{"compound": "Ba3SrSn4O12", "space_group": "Pmm2", "method": "PBEsol", "average volume per atom [A^3/atom]": 14.0}
{"compound": "InAl3O6", "space_group": "R3", "method": "SevenNet-l3i5 (machine-learned potential)", "average volume per atom [A^3/atom]": 9.7}
{"compound": "WSSe", "space_group": "Cm", "method": "LDA", "average volume per atom [A^3/atom]": 18.6}
{"compound": "ordered Sn0.5Ge0.5Sb2Te4", "space_group": "P2/m", "method": "r2SCAN", "average volume per atom [A^3/atom]": 30.7}
{"compound": "TiTaSi4", "space_group": "P21/m", "method": "PBEsol", "average volume per atom [A^3/atom]": 14.3}
{"compound": "Y4Hf2TiSnO14", "space_group": "C2/m", "method": "r2SCAN", "average volume per atom [A^3/atom]": 12.6}
{"compound": "Zr2Nb3SiCN3", "space_group": "Cm", "method": "PBEsol", "average volume per atom [A^3/atom]": 12.8}
{"compound": "Ti2WSi3Ge3", "space_group": "C2", "method": "r2SCAN", "average volume per atom [A^3/atom]": 14.6}
{"compound": "CuZn2As2O8", "space_group": "P-1", "method": "r2SCAN", "average volume per atom [A^3/atom]": 12.0, "measured": "volume = 12.06 Å³/atom (diffraction)"}
{"compound": "Ca4F6BrCl", "space_group": "Pm", "method": "PBE", "average volume per atom [A^3/atom]": 18.1}
{"compound": "K5Ca2P3", "space_group": "I4/mmm", "method": "PBE", "average volume per atom [A^3/atom]": 31.9}
{"compound": "Ga2Te5 (digallium pentatelluride)", "space_group": "I4/m", "method": "PBEsol", "average volume per atom [A^3/atom]": 30.1}
{"compound": "Sr2Ca2InBi", "space_group": "Pmm2", "method": "r2SCAN", "average volume per atom [A^3/atom]": 37.5}
{"compound": "ordered NiSi0.25Ge0.75", "space_group": "P21/m", "method": "r2SCAN", "average volume per atom [A^3/atom]": 12.9}
{"compound": "ordered CdS0.2Se0.8", "space_group": "Imm2", "method": "PBE", "average volume per atom [A^3/atom]": 28.9}
{"compound": "NiCu2Al", "space_group": "F-43m", "method": "r2SCAN", "average volume per atom [A^3/atom]": 11.7}
{"compound": "PtBiTe", "space_group": "P213", "method": "MACE-MPA-0 (machine-learned potential)", "average volume per atom [A^3/atom]": 25.9}
{"compound": "RuNbO4", "space_group": "Cmmm", "method": "PBE", "average volume per atom [A^3/atom]": 11.4}
{"compound": "CSi7", "space_group": "P3m1", "method": "PET-MAD-S 1.6 (machine-learned potential)", "average volume per atom [A^3/atom]": 17.6}
{"compound": "SrSnP", "space_group": "P4/nmm", "method": "PBEsol", "average volume per atom [A^3/atom]": 27.7}
{"compound": "Fe2Ni3", "space_group": "C2/m", "method": "PBEsol", "average volume per atom [A^3/atom]": 10.7}
{"compound": "InGaPAs", "space_group": "Cm", "method": "PBEsol", "average volume per atom [A^3/atom]": 24.0}
{"compound": "In4Al2As3N3", "space_group": "Cm", "method": "PET-MAD-S 1.6 (machine-learned potential)", "average volume per atom [A^3/atom]": 19.3}
{"compound": "HgMgZn4S4Se2", "space_group": "Cm", "method": "r2SCAN", "average volume per atom [A^3/atom]": 22.1}